Li7Sn2 (Cmmm), +1.5% uniaxial strain along [010], other dimensions held by DFT-r2SCAN → mean nearest-neighbour distance 2.748 Å, minimum first-shell coordination distance d_min of Sn 2.822 Å, longest Sn–neighbour distance in the first coordination sphere 3.452 Å
HfO₂, freestanding sheet, strained -1.2% along both in-plane axes by HSEsol → electron affinity 2.79 eV
B₄Co₃LaO₁₂ (R32) by SevenNet-0 (machine-learned potential) → c44 20.08 GPa, Poisson's ratio (Voigt–Reuss–Hill average) 0.436
Mo₄S₇Se (Pm), uniaxial strain ε = +1.5% along [010] by PBE+D3(BJ) → a-axis lattice constant 5.458 Å, b 3.211 Å, c-axis length 12.15 Å, mass density 5.360 g/cm³, mean nearest-neighbour distance 2.405 Å, minimum first-shell coordination distance d_min of Se 2.518 Å
C₂VZr (P4/mmm) by DFT-PBEsol → bulk modulus 259 GPa
AsGa₂P (Cmm2) by HSE06@PBE → calculated band gap E_g 1.94 eV [experiment: AsGa2P (alloy, F-43m): band gap = 2.0 eV (300 K)]
Cr₇W₆ (R3̄m), ε_biax = +1.5% in the (0001) plane, all other strains zero by DFT-PBE → E_strain 12.26 meV per atom, mean in-plane normal stress in the tension-positive convention 9.226 GPa
SnTe (Pnma) by DFT (LDA) → N(E) within ~0.2 eV of E_F 0.036 states/eV per atom, Voigt–Reuss–Hill shear modulus 18.16 GPa, Young's modulus (Voigt–Reuss–Hill average) 45.63 GPa, Poisson's ratio (Voigt–Reuss–Hill average) 0.257 [experiment: SnTe (Fm-3m): shear modulus = 20.8 GPa (isotropic average of measured elastic constants), Young's modulus = 51.2 GPa (ultrasonic pulse echo), Poisson's ratio = 0.267 (isotropic average of measured elastic constants)]
HgPbS₂ (R3m) by optB88-vdW → mean atomic volume 31.7 A^3/atom
GeSn (P6₃mc) by DFT-PBEsol (remark: doubtful) → N(E) within ~0.2 eV of E_F 0.044 states/eV per atom
Pb₄SSe₃ (Pmm2) by DFT-PBEsol (remark: doubtful: it includes the strain energy of another functional's geometry) → formation energy from the elements -0.48 eV per atom
La₂O₆ScY (P3̄m1) by DFT-r2SCAN → mean atomic volume 16.2 A^3/atom
cubic CaO₃Zr, initialized in Pm-3m symmetry by vdW-DF-cx (remark: doubtful: it includes the strain energy of another functional's geometry) → formation energy from the elements -3.37 eV per atom [experiment: CaO3Zr (Pnma): formation enthalpy = -1776 kJ/mol (powder, 298.15 K, hydrofluoric acid solution calorimetry)]
Co₂NiPtSi₄ (Pm) by SevenNet-0 (machine-learned potential) (remark: without LO-TO splitting) → maximum zone-center phonon frequency (no LO-TO splitting) 377 cm⁻¹
β-GaInO₃ by DFT-PBEsol → mean atomic volume 12.6 A^3/atom [experiment: GaInO3 (P63/mmc): volume = 11.42 Å³/atom (diffraction)]
AlC₂Nb₃ (P6₃/mmc) by PET-OMat-S (machine-learned potential) → mean atomic volume 13.7 A^3/atom